Computed values

| compound | symmetry | case | method | remark | result | experimental value |
|---|---|---|---|---|---|---|
| PdGeO3 | C2/m | - | MVS | - | harmonic average of the effective mass of holes over crystal directions 2.973 m₀; median energy of optical excitations 6.167 eV | - |
| C12H4I4O2S4 | P-1 | at a pressure of 2 GPa | rVV10 | - | mean atomic volume 15.3 Å³/atom | C12H4I4O2S4 (P-1) at ambient pressure: volume = 17.76 Å³/atom (300 K, diffraction) |
| Bi2MoO6 | I-42m | - | GGA-PBEsol | - | computed minimum vertical band gap 2.832 eV | - |
| Ta6Ni7 | R-3m | - | PET-OMat-S (machine-learned potential) | - | G_VRH 81.63 GPa; Hill Young's modulus EH 216.2 GPa; elastic modulus C11 313.1 GPa; elastic modulus C12 154.5 GPa; elastic modulus C13 139.5 GPa; elastic modulus C33 350.4 GPa | - |
| Cu6In2BiSb | P-6m2 | - | GGA-PBEsol | - | mean atomic volume 17.6 Å³/atom | - |
| HfNb4Se7Te3 | P3m1 | - | LDA | - | mean density of states in a window of roughly ±0.4 eV centred on EF 0.521 states/eV per atom | - |
| Ba2MnNbO6 | Fm-3m | NM calculation | HSE06 | - | computed band gap 0.00 eV | - |
| YBiO2Te | P21/m | - | MACE-MPA-0 (machine-learned potential) | - | G_VRH 20.73 GPa; Hill Young's modulus EH 55.57 GPa; νH 0.340; polycrystalline longitudinal sound velocity 3.494 km s⁻¹; aggregate shear-wave velocity VS 1.720 km s⁻¹; Debye temperature ΘD from the average sound velocity 206.2 K | - |
| In7Te10 | R32 | (0001)-plane biaxial strain: +1.5%, cell clamped out of plane | HSE06 | - | computed band gap 1.74 eV | - |
| C10H4O2Se4 | P-1 | - | rVV10 | doubtful: the cell isn't fully relaxed | mean atomic volume 14.0 Å³/atom | - |
| Cu7Sn | Fm-3m | - | r2SCAN-L | - | computed band gap 0.00 eV | - |
| Sr2Ga2Se5 | Ima2 | - | PET-OMAD-S (machine-learned potential) | - | E_f -1.14 eV/atom | - |
| ordered Mg0.625Zn0.375 | Cmmm | - | PET-MAD-S 1.6 (machine-learned potential) | - | E_f -0.06 eV/atom | - |
| Mn5CoSn6 | Immm | - | SevenNet-0 (machine-learned potential) | - | mean atomic volume 18.7 Å³/atom | - |
| NiVO4 | C2/m | -1.5% uniaxial strain along [010] | PBEsol+DMFT | - | largest long-lived d-shell local moment in the paramagnetic state 0.910 Bohr magnetons; max. instantaneous d moment 1.452 Bohr magnetons; quasi-particle mass in units of the bare band mass 3.264 | - |
| Sc6AlGaO | P42/mmc | - | HSE03+SOC | - | mean density of states in a window of roughly ±0.4 eV centred on EF 0.866 states/eV per atom | - |